First-principles data

corundum-type Ti2O3, uniaxially strained by +1.5% along [0001] by LDA -> calculated electronic band gap 0.00 eV; vs experiment: unstrained Ti2O3 (corundum, R-3c): band gap = 0.2 eV (optical conductivity)
RuCr6Sc4Ge6 (space group I4mm, no. 107) by PBE -> calculated k-mesh bandgap (can be wider than the actual bandgap, values under 0.1 eV given as 0) 0.00 eV